Calculated properties

With SevenNet-0 (machine-learned potential), we obtain for HfO₈Sn₃ (Cmmm, orthorhombic) (on the lattice of Sn3GeO8) (remark: without LO-TO splitting) a highest zone-center phonon frequency of 794 cm-1.
Calculations on rutile SnO2 (P42/mnm) (+0.75% uniaxial strain along [001]) with revPBE (remark: without LO-TO splitting) yield a highest zone-center phonon frequency of 675 cm-1. When unstrained SnO2 (rutile, P42/mnm) is measured, the highest zone-centre phonon is 779.2 cm⁻¹ (powder, Raman).
Calculations on N₇Sc₅Y₂ (C2/m, monoclinic) with DFT-PBEsol yield a formation energy of -1.99 eV/atom.
With rev-vdW-DF2, we obtain for B₂NSb (P6̄m2, hexagonal) a lowest optical phonon at the zone centre (negative if imaginary) of -326.3 cm⁻¹.